Computed values

According to MACE-MPA-0 (machine-learned potential), yttrium orthoniobate (Cmmm) has a volume of 13.8 Å^3/atom. Experimentally, YNbO4 (C2/c) has a volume of 12.22 Å³/atom (diffraction).
At the vdW-DF-cx level, indium antimonate (P3121) shows a calculated lowest direct band-gap energy E_dir of 1.837 eV.
According to DFT (LDA), Heusler MnCo2Si (Fm-3m) has a net magnetic moment μ of 1.25 μ_B/atom. Experimentally, it has a saturation moment per atom of 1.25 μB (L2_1 Heusler).
According to vdW-DF, ReTiS4 (P-6m2) has an E_f of -1.02 eV per atom.